At the r²SCAN level, AgSn3 [Pm-3m, cubic] shows a mean Fermi speed of 8.976 10⁵ m/s.
According to PW91, CuPt-ordered Ga2PAs has a calculated direct gap Eg,dir of 0.660 eV. As measured, GaP0.5As0.5 (alloy, F-43m) has a smallest direct gap of 2.04 eV (polycrystal, 1e+17 carriers per cm³, 300 K, electroreflectance).
At the WC level, L12 FePd3 shows a density of states within about 0.2 eV of the Fermi energy of 0.847 states/eV per atom, a mean Fermi speed of 2.807 10⁵ m/s, a spin polarization near EF of -47.29 % and a largest local spin magnetic moment μ_spin of 3.286 μB. Measurements on it find an ordered moment of 3 μB (for Fe, neutron diffraction).
At the SevenNet-l3i5+D3(BJ) (machine-learned potential) level, α-Ga2O3 (at a pressure of 6 GPa) shows a volume per atom of 10 A^3/atom. When Ga2O3 (C2/m) at ambient pressure is measured, the volume is 10.44 Å³/atom (273 K, diffraction).